Computed values

1. Cu2Te2O5Cl2 (space group P-4, no. 81), bromine incorporated on the chlorine sublattice, 1 in every 8 substituted: r²SCAN (remark: not the ground state) cell length a 7.726 Å, lattice constant c 6.329 Å, average distance from the impurity site to its closest neighbour 2.370 Å, volume change per atom 0.973 %
2. Mg3Cd3Se4Te2 (space group P1, no. 1): r²SCAN cell length a 4.385 Å, cell parameter along the b axis 7.127 Å, lattice constant c 11.62 Å
3. WCo2Pt(100) surface (space group I-4m2, no. 119), slab thickness = 3.7 Å: HSE06 (remark: doubtful: it includes the strain energy of another functional's geometry) specific surface energy 2.3 J m⁻²
4. NbCoCuIn(110) surface (space group F-43m, no. 216), slab thickness = 10.8 Å: PBEsol specific surface energy 1.9 J m⁻²
5. Hf2GaBi3 (space group P-4m2, no. 115), neutral bismuth vacancy defect (5-fold site), supercell size: 24 atoms: HSEsol D(E) averaged from about 0.4 eV below to about 0.4 eV above EF 0.387 states/eV per atom
6. Sn4ZrGeS12 (space group C2/m, no. 12): rev-vdW-DF2 D(E) averaged from about 0.4 eV below to about 0.4 eV above EF 0.234 states/eV per atom, ΔE_mix vs. P-3m1 Sn2GeS6 and P-3m1 Sn2ZrS6 25.83 meV atom⁻¹
7. VNbO4(001) surface (space group I41/a, no. 88), slab thickness = 7.6 Å: PBEsol (remark: doubtful: the cells may differ in a second way, such as a distortion that only some of them made, so their differences needn't come from the stated change) specific surface energy 0.7 J m⁻²
8. RuCo4Cu9 (space group P-6m2, no. 187): PBEsol cell length a 2.504 Å, lattice constant c 29.16 Å
9. Ca2AsH (space group P4/nmm, no. 129): PBEsol compression modulus 51 GPa
10. Sr2FeO3 (space group Immm, no. 71): r²SCAN calculated energy band gap 0.2 eV
11. YPd4Zn8 (space group C2/m, no. 12), neutral zinc vacancy defect (site 2 of 4), supercell size: 26 atoms, reference: pure elements: PET-OMat-S (machine-learned potential) E_f 0.8 eV
12. La3Ni3Ge2(010) surface (space group Cmcm, no. 63), slab thickness = 10.3 Å: r2SCAN+rVV10 work function 2.4 eV
13. ordered Ga0.2Al0.8P0.4As0.6(11-20) surface (space group R3m, no. 160), slab thickness = 7.9 Å: rMGGAC ionization energy 6.0 eV
14. EuOBr (space group P4/nmm): PBEsol average volume per atom 20 Å^3/atom; vs experiment: volume = 20.57 Å³/atom (diffraction)
15. Al8PAs5Sb2 (space group Cm), neutral Al vacancy (site 3 of 8), 32-atom cell: HSE06 (remark: doubtful: the moment doesn't fit the electron count, so bands are partly filled on this k-mesh) calculated largest energy gap near the Fermi level 0.506 eV, calculated occupied-unoccupied gap 0.000 eV, net μ_spin per cell 2 μ_B, maximum site-projected spin moment 0.302 μ_B
16. ordered GaTe0.25Se0.75 (space group P63mc, no. 186), germanium incorporated on the gallium sublattice (site 1 of 4), 4.17% Ge doping: r2SCAN+D3(BJ) (remark: doubtful) net μ_spin per cell 0.251 μ_B, maximum site-projected spin moment 0.045 μ_B